DFT results

Crystal; Space group; experimental value; Method; Mean atomic volume [A^3/atom]
Na₂CeCdO₄; P2/m; -; r²SCAN; 13.8
Cs₆HCl₂F₃; C2/m; -; r2SCAN+rVV10; 31.8
K₂Pd(CO₃)₂; C2/m; -; r²SCAN; 14.1
Ho₂Te₄O₁₁; C2/c; volume 14.31 Å³/atom (diffraction); r²SCAN; 14.4
Ra₂AcRuO₆; R3̄; -; r²SCAN; 16.8
Y₂Ir₃Si₅; Ibam; -; r²SCAN; 16.5
SrSb2S4; P21/c; -; r2SCAN+rVV10; 25.2
K₂AcIrO₆; C2/m; -; r²SCAN; 16.1